Formula; Space group; System; observed; Method; Remark; Result
Ca2ZnAuN; P4/mmm; -; -; PBEsol; -; "DOS within ~0.2 eV of EF 0.526 states/eV per atom; arithmetic mean of the Voigt and Reuss shear moduli 39.20 GPa; Young's modulus E in the Hill approximation 99.54 GPa; elastic stiffness constant C11 128.3 GPa; elastic stiffness constant C12 26.91 GPa; elastic stiffness constant C13 49.05 GPa"
tetragonal Rh₂IrSb; I4/mmm; -; -; PBEsol; -; minimum optical phonon frequency ω_min at the Γ point (imaginary modes negative) 104.5 cm^-1
orthorhombic InNbO₄; Pnc2; +1.2% biaxial strain in the (001) plane; -; HSE06; -; theoretical Eg (direct) 4.809 eV
tetragonal Ba₃CuN₂O; P4/mmm; -; -; r2SCAN; -; E_f -1.1 eV per atom
TiWSi2O8; Imm2; -; -; r2SCAN; -; E_f -2.7 eV per atom
tetragonal Mg₂LaPt₂; I4/mmm; -; -; SCAN+rVV10; -; DOS within ~0.2 eV of EF 0.419 states/eV per atom
BaCaZnBiAs; Cmc21; -; -; MACE-MPA-0+D3(BJ) (machine-learned potential); -; "arithmetic mean of the Voigt and Reuss shear moduli 21.15 GPa; Young's modulus E in the Hill approximation 53.74 GPa; largest normal-mode wavenumber at the simulation cell's Brillouin-zone center 224.9 cm^-1; Poisson's ratio (Hill) 0.270; isotropic aggregate VP 3.345 km/s; speed of sound (shear waves, polycrystal) 1.876 km/s"
trigonal KPS₂; P3̄m1; -; -; LDA; -; E_f -0.6 eV per atom
rhombohedral Pb₂CdSnS₄; R3m; on the lattice of Pb2CdSnSe4; -; PBE0+SOC; doubtful: a control may not isolate what it is meant to, or may not be quite as described; theoretical energy band gap 1.9 eV
monoclinic Bi₂Te₂S; C2/m; -; Bi2Te2S (R-3m): volume = 32.48 Å³/atom (diffraction); r2SCAN+D3(BJ); -; V/N 32 Å³/atom
orthorhombic Zn₂SiO₄; Cmmm; -; Zn2SiO4 (R-3): formation enthalpy = -1636.7 kJ/mol (298 K); PBEsol; -; E_f -1.9 eV per atom
MgCd4S3Te2; I-4m2; -; -; PET-OMat-S (machine-learned potential); -; E_f -0.6 eV per atom
tetragonal AgReO₄; I4̄; -; -; r2SCAN; -; theoretical energy band gap 3.0 eV
rhombohedral TaS₂; R3̄m; -; TaS2 (2H, P63/mmc): highest zone-centre phonon = 404 cm⁻¹ (single crystal, 300 K, Raman spectroscopy); LDA; without LO-TO splitting; highest phonon wavenumber at q = 0 (without LO–TO splitting) 378 cm^-1
delta-TiCu; -; -; -; HSE06; -; theoretical energy band gap 0.0 eV
ScAg; Cmcm; -; -; PBEsol; without LO-TO splitting; highest phonon wavenumber at q = 0 (without LO–TO splitting) 202 cm^-1